DFT results

Formula	Space group	System	observed	Method	Remark	Calculated E$_{gap}$ [eV]
CaSnO2	P4mm	-	-	DFT-LDA	-	1.37
Al$_7$Te$_{10}$	R32, #155	under biaxial strain of +1% in the (10$\bar{1}$0) plane	-	HSE06@PBE	doubtful: the k-points may have missed a band edge, or a crossing of bands	2.19
WMoO6	P4/n	+1% biaxial strain in the (001) plane	-	GGA-PBE	-	0.26
MoSeTe	P$\bar{6}$m2, #187	-	-	GLLB-SC	-	0.68
Fe$_4$GeSi$_3$	R3, #146	-	-	SCAN	-	0.38
Ga$_4$TeSe$_3$	P3m1, #156	-0.75% strain applied along the [1$\bar{1}$00] axis	-	HSE06@PBE	-	1.17
AlGa$_2$Sb$_3$	I$\bar{4}$m2, #119	under biaxial strain of -2% in the (001) plane	-	HSE06@PBE	-	1.21
Y$_2$GaInN$_4$	P$\bar{4}$2m, #111	under biaxial strain of +1.5% in the (100) plane	-	PBE0@PBE	doubtful: the step to a band edge, which was taken from another method's bands, may not hold here	2.21
GeSi$_4$C$_5$	P3m1, #156	in the SnSi$_4$C$_5$ lattice	-	DFT-LDA	-	1.66
LuYO$_3$	P3m1, #156	under biaxial strain of +1.2% in the (0001) plane	-	HSE06 hybrid DFT	-	5.74
PbB2CGe	Ima2	at 3 GPa	-	GGA-PBE	-	0.00
MgCdTe2	P3m1	-3% uniaxial strain along [11-20]	-	PBE0@PBE	-	2.83
Al6P3As2Sb	P3m1	-	-	PBE0	-	1.77
cubic perovskite KMgF3	Pm-3m	-0.5% biaxial strain in the (110) plane	-	MS2	-	7.52
SnAu$_2$MgS$_4$	I$\bar{4}$, #82	in the MgAg$_2$SnS$_4$ lattice	-	GGA-PBEsol	-	0.00
BiSbSeTe2	-	sheet, +1% biaxial strain in its plane	-	HSE06@PBE	-	1.16
Ti$_2$Zr$_3$Si$_3$	P6$_3$/mcm, #193	-	-	RPBE	-	0.00
GeGaSb$_3$Te$_7$	P3m1, #156	-	-	DFT-LDA	-	0.00
Mo$_5$B$_2$Si T2 phase	-	under biaxial strain of +2.4% in the (001) plane	unstrained Mo5B2Si (Mo5B2Si type (T2 phase), I4/mcm): band gap = 0 eV (a metal, no gap)	revPBE	-	0.00
B2 MgLa	-	under biaxial strain of +0.5% in the (110) plane	unstrained MgLa (Pm-3m): band gap = 0 eV (a metal, no gap)	GGA-PBEsol	-	0.00
GaInP$_2$	P3m1, #156	under biaxial strain of +1.6% in the (0001) plane	unstrained Ga0.5In0.5P (alloy, F-43m): band gap = 1.9 eV (298 K, direct, random alloy (disordered Ga/In))	DFT-LDA	-	0.21
Fe3Pt2Co3	P-4m2	+1% biaxial strain in the (001) plane, other dimensions held	-	GGA-PBEsol	-	0.00
Si$_3$As$_4$	P31c, #159	-	-	HSE03	-	0.57
Sn$_4$SSe$_3$	Pm, #6	-	Sn4SSe3 (alloy, Pnma): band gap = 0.94 eV (300 K)	rev-vdW-DF2	-	0.62